DFT results

Calculations on ZrO2 (space group P42/nmc) with GW (G₀W₀@PBE) yield a calculated smallest direct gap of 5.634 eV. When ZrO2 (tetragonal, P42/nmc) is measured, the smallest direct gap is 5.87 eV (film, nanostructure, 5 nm layers in Al2O3 nanolaminate, Al2O3 absorption subtracted, optical transmission and reflection).
Calculations on Ba2ScTaO6 (space group Amm2, #38) (under uniaxial strain of +0.5% in the [010] direction) with PBE (remark: doubtful) yield a mh* (harmonic average over directions) of 1.624 mₑ.
Calculations on Cs6Mn2O7 (space group P21/c, #14) with PBE+U yield a largest atomic spin magnetic moment of 2.900 μB.
With PBEsol, we obtain for InCu3O2 (space group Cmme, #67) a ΔHf of -0.39 eV per atom.
With PBEsol, we obtain for Cu2ZnHfS4 (space group I-4) (remark: doubtful) a mh* (harmonic average over directions) of 0.805 mₑ.
Calculations on Th2Cu (space group I4/mcm, #140) with r2SCAN+rVV10 yield a volume of 25.0 Å^3/atom. Experiment gives Th2Cu (I4/mcm) a volume of 26.00 Å³/atom (diffraction).
Calculations on OsSnO (space group Pmn21) (+2.4% biaxial strain in the (001) plane) with HSE06@PBE yield a calculated smallest direct gap of 1.613 eV.
Calculations on cadmium metagermanate (CdGeO3) (space group R-3c, #167) (+1% (0001) biaxial strain) with r²SCAN yield an electron band mass of 0.20 mₑ.
Calculations on Au4MnWO6 (space group P-1, #2) with r²SCAN yield a net spin moment of 0.22 μB/atom.
With PBE, we obtain for Ba2ScSbO6 (space group P4/mmm, #123) a calculated smallest direct gap of 0.791 eV. Experiment gives Ba2ScSbO6 (Fm-3m) a band gap of 4.2 eV (powder, diffuse reflectance).
Calculations on Cd3ZnS4 (space group Cmmm, #65) with HSE06@PBE yield a calculated band gap of 1.09 eV.
Calculations on Sr2SnS4 (space group Ama2) (+2% uniaxial strain along [100], other dimensions held) with GLLB-SC yield a calculated band gap of 4.57 eV.
Calculations on BC2O (space group Pmm2, #25) with SevenNet-l3i5 (machine-learned potential) yield a ΔHf of -0.29 eV per atom.
With PBEsol, we obtain for bct elemental tin (space group I4/mmm, #139) a volume of 26.4 Å^3/atom. Experimentally, it has a volume of 29.51 Å³/atom (diffraction).
Calculations on HFeSe2 (space group Pnnm, #58) (+0.8% (001) biaxial strain) with PW91 yield a net spin moment of 0.24 μB/atom.
Calculations on Mn2Ir4HgGe (space group R-3m, #166) (in the Mn2Co4HgGe lattice) with r²SCAN yield an average DOS within approximately ±0.2 eV of the Fermi level of 0.472 states/eV per atom, a spin polarization P close to the Fermi level of 88.19 % and a largest atomic spin magnetic moment of 3.394 μB.